Simulation summary

Ti$_{5}$CaO$_{11}$ in Pnma was studied in HSE, where its V/N equals 11.8 Å3/atom.
Within Boltzmann equation in r2SCAN, Al$_{4}$CdAs$_{4}$Se in Imm2 (temperature: 300) is found to have a Tr(κ$_{L}$)/3 (r2SCAN, T = 300 K) of 12.8 W/m-K, a minimum over directions of the lattice thermal conductivity κ$_{l}$ at 300 K from r2SCAN Boltzmann transport of 8.23 W/m-K, a max-to-min anisotropy ratio of the phonon thermal conductivity at 300 K from r²SCAN BTE calculations of 2.11, a mean ratio of phonon line width to phonon frequency at 300 K (DFT-BTE, r2SCAN) of 0.59 % and a coherence fraction κ$_{C}$/(κ$_{P}$ + κ$_{C}$) at 300 K from r2SCAN BTE calculations of 0.86 %.
Within r²SCAN, AlTa2O6 in P21/c (temperature: 300) is found to have a c-axis lattice thermal conductivity at 300 K from the Boltzmann transport equation with r2SCAN of 8.67 W/m-K.
Within r²SCAN, CuNi$_{2}$B in C2/m is found to have a V/N of 9.5 Å3/atom.
SnZnGd in P6$_{3}$/mmc was studied in r²SCAN, where its V/N equals 23.6 Å3/atom.
HfSc$_{8}$N$_{6}$ in R$\bar{3}$ was studied in Meep, on r2SCAN, where its extinction ratio of the wire-grid polariser at a wavelength of 365 nm equals 7.4 dB and its transmission of the wire grid at 365 nm equals 66 %.
Within Kwant, on bands from HSE06 with spin-orbit coupling, ZnBe2Te3 in Cc (remark: or less, for an indirect gap, without phonons) is found to have a tunnel diode peak current density J$_{P}$ of -6 log₁₀ of A/cm².
Within phonons alone in r2SCAN, at 300 K, Zr$_{4}$YN$_{4}$ in I4/m is found to have an electronic mean free path ℓ at T = 300 K from r²SCAN, with any spin–orbit coupling correction included of 5.8 nm and a resistivity due to phonon scattering at 300 K, calculated with the r2SCAN functional and any correction for spin-orbit interaction of 32.38 uOhm cm.
Al$_{5}$In$_{3}$O$_{12}$ in Ia$\bar{3}$d was studied in HSE06+D3, where its E$_{f}$ equals -2.60 eV atom⁻¹.
PtS$_{2}$ in P$\bar{3}$m1 was studied in HSE06+D3, where its V/N equals 17.1 Å3/atom. When it is measured, the volume is 18.26 Å³/atom (diffraction).
Within r2SCAN+rVV10, Cd$_{2}$Rb$_{2}$Si$_{2}$O$_{7}$(11$\bar{1}$) surface in C2/c is found to have a specific surface energy of 0.62 J/m².
CuS2 in Pnnm was studied in r²SCAN, where its incompressibility equals 87 GPa. Experimentally, CuS2 (Pa-3) has a bulk modulus of 99 GPa (powder, synchrotron X-ray diffraction in a diamond anvil cell to 29.6 GPa).